We ran HSE06@PBE on Li₂ZnCdP₂ (P-4m2, tetragonal) (under uniaxial strain of +2% in the [100] direction) and found that its theoretical E_g^dir is 1.639 eV.
When Ge₃HfTi₂O₉ (P4/mmm, tetragonal) is calculated with hybrid DFT (HSE06), the theoretical E_g^dir is 3.014 eV.
When half-Heusler LiZnP is calculated with GW (G0W0 from PBEsol), the theoretical E_g^dir is 2.409 eV.
When MoAsF (R3m) (+2.25% uniaxial strain along [1-100], other dimensions held) is calculated with hybrid DFT (HSE06), the theoretical E_g^dir is 2.165 eV.
We ran HSE06@PBE on Hg6Si2O7 (C2/m) (-0.8% uniaxial strain along [100]) and found that its theoretical E_g^dir is 2.562 eV.
We ran HSE06@PBE on AgHgAsS3 (Cc) (-0.8% biaxial strain in the (010) plane) and found that its theoretical E_g^dir is 2.196 eV. When unstrained AgHgAsS3 (Cc) is measured, the optical gap is 1.9 eV (at an unstated temperature).
We ran WC on InScO₃ (P3m1, trigonal) (same cell size and shape as LuScO₃) and found that its theoretical E_g^dir is 2.151 eV.
When BrF₃ (Cmc2₁, orthorhombic) (under biaxial strain of +0.5% in the (001) plane) is calculated with PBE+D3, the theoretical E_g^dir is 2.294 eV.
We ran DFT (r2SCAN) on CuSc₂Al₃O₈ (P1, triclinic) and found that its theoretical E_g^dir is 2.477 eV.
When K₃Sb (P6₃/mmc, hexagonal) (at p = 2 GPa) is calculated with HSE06@PBE, the theoretical E_g^dir is 1.233 eV. In experiments on K3Sb (hexagonal, Na3As type, P63/mmc), the band gap is 1.1 eV (n-type).
We ran DFT (PBEsol) on GaAlB₂N₄ (P3m1, trigonal) (under biaxial strain of -1.5% in the (0001) plane) and found that its theoretical E_g^dir is 2.481 eV.
We ran HSE06@PBE on InGaAl₂P₄ (Pm, monoclinic) (under uniaxial strain of -0.75% in the [010] direction) and found that its theoretical E_g^dir is 2.275 eV.
We ran LAK on CdO (F-43m, cubic) and found that its theoretical E_g^dir is 0.187 eV. Experiment gives CdO (Fm-3m) a smallest direct gap of 2.26 eV (polycrystal, optical, degenerate n-type, annealed at 900 C, Burstein-shifted, photocurrent spectroscopy).
We ran hybrid DFT (HSE06) on Ba₃SrZr₂Hf₂O₁₂ (I4mm, tetragonal) and found that its theoretical E_g^dir is 4.931 eV.
When rock-salt GaN (Fm-3m) is calculated with DFT (LDA), the theoretical E_g^dir is 2.825 eV. In experiments on GaN (P63mc), the band gap is 3.44 eV (direct).
We ran GW (G0W0 from LDA) on 1T-HfSe2 (P-3m1) and found that its theoretical E_g^dir is 2.010 eV. When HfSe2 (P-3m1) is measured, the smallest direct gap is 2.02 eV (1T, reflectivity).